Computed values

BiAlSe2Te (R3m) was studied in PET-MAD-S 1.6+D3(BJ) (machine-learned potential), where its volume equals 27 A^3/atom.
Within SevenNet-0 (machine-learned potential), Na3LiZn2S4 (Imm2) (pressure: 5 GPa) is found to have a volume of 18 A^3/atom.
Within PET-OMat-S (machine-learned potential), V2TaNbO8 (Imm2) (-0.8% uniaxial strain along [010]) is found to have a volume of 12 A^3/atom.
Hf2WTiO8 (Pm) ((001)-plane biaxial strain: -2.4%) was studied in GGA-PBEsol, where its volume equals 11 A^3/atom.
Within MACE-MPA-0 (machine-learned potential), Be2NiZnAl2 (Pm) (pressure: 8 GPa) is found to have a volume of 12 A^3/atom.
ZrTiO4 (P-4m2) (at 4 GPa) was studied in PET-MAD-S 1.6 (machine-learned potential), where its volume equals 10 A^3/atom.
Na2HCl (R-3m) ((10-10)-plane biaxial strain: -0.5%) was studied in PET-OMat-S+D3(BJ) (machine-learned potential), where its volume equals 18 A^3/atom.
Measurements on Rb2NaYF6 (Fm-3m) find a volume of 17.59 Å³/atom (diffraction). elpasolite Rb2NaYF6 was studied in GGA-PBE, where its volume equals 18 A^3/atom.
As measured, NiSi2 (Fm-3m) at ambient pressure has a volume of 13.17 Å³/atom (diffraction). NiSi2 (Fm-3m) (pressure: 4.5 GPa) was studied in GGA-PBEsol, where its volume equals 13 A^3/atom.
Measurements on Nb (Im-3m) at ambient pressure find a volume of 17.98 Å³/atom (diffraction). Within vdW-DF-cx, Nb (Im-3m) (at 4 GPa) is found to have a volume of 17 A^3/atom.
B2AsSb (R3m) was studied in GGA-PBEsol, where its volume equals 16 A^3/atom.
Within PET-MAD-S 1.6 (machine-learned potential), AlGa3P4 (P-43m) (-2.4% biaxial strain in the (001) plane) is found to have a volume of 20 A^3/atom.